DFT results

TiTaN (titanium tantalum nitride) [Cmmm, No. 65], (100) surface, 7.0 Å film
functional: DFT (PBEsol)
average DOS within approximately ±0.2 eV of the Fermi level: 0.874 states/eV per atom

2H-TaS2 [P63/mmc], sheet, 1 layer
functional: PBE+D3(BJ)
E_vac − E_F: 5.90 eV
measured: TaS2 (P63/mmc): work function 5.6 eV

InGa2Al2As5 (indium gallium aluminum arsenide) [Imm2, No. 44], (010) surface, 4.0 Å film
functional: RPBE
electron affinity χ: 3.39 eV

Sc3Ga2N5 [C2/m]
functional: DFT (PBEsol)
electron effective mass m*: 0.37 mₑ

NbMn2Al intermetallic [Fm-3m, No. 225]
functional: DFT (PBE)
mean atomic volume: 13.5 Å³ per atom

WC-type TaC
functional: RPBE
remark: doubtful: it includes the strain energy of another functional's geometry
formation energy from the elements: -0.24 eV per atom
measured: TaC (NaCl type, Fm-3m): formation enthalpy -34.2 kcal/mol, or -0.742 eV/atom (298 K)

PtPBr [P3m1, No. 156], 2D form, 2 layers
functional: rSCAN
remark: doubtful
electron affinity χ: 4.55 eV

Ga3PAs2 [Imm2, No. 44], (010) surface, 5.9 Å film
functional: DFT (PBEsol)
calculated lowest direct bandgap: 0.784 eV

antifluorite Na2S, (111) surface, 7.5 Å film
functional: DFT (PBE)
remark: doubtful: it includes the strain energy of another functional's geometry
γ_surf: 0.24 J/m^2

SnGeSi2O8 [Cmm2, No. 35]
functional: PBEsol+D3
formation energy from the elements: -2.20 eV per atom

Ti2SiGe [P-6m2, No. 187], (010) surface, 5.2 Å film
functional: revPBE
average DOS within approximately ±0.2 eV of the Fermi level: 0.872 states/eV per atom

Mn3Sn [P63/mmc], (0001) surface, 4.3 Å film
functional: DFT (LDA)
average DOS within approximately ±0.2 eV of the Fermi level: 1.572 states/eV per atom
spin polarization near the Fermi level: -28.21 %
largest atomic spin magnetic moment: 2.960 Bohr magnetons

Pd [Fm-3m]
functional: LDA+SOC
remark: doubtful
average DOS within approximately ±0.4 eV of the Fermi level: 1.641 states/eV per atom

orthorhombic ZnSb, Te_{Sb} defect, 1 in 16
functional: PET-OMat-S (machine-learned potential)
substitution energy: -0.32 eV

Mg3Zn2O5 (magnesium zinc oxide) [Immm, No. 71], (001) surface, 15.1 Å film
functional: rigid-ion Morse (force field)
γ_surf: 1.96 J/m^2

Mg4H2O5 [P-3m1, No. 164], neutral V_{O} defect (site 2 of 3), 44-atom cell, from the pure elements
functional: MACE-MPA-0+D3(BJ) (machine-learned potential)
energy of formation: 4.36 eV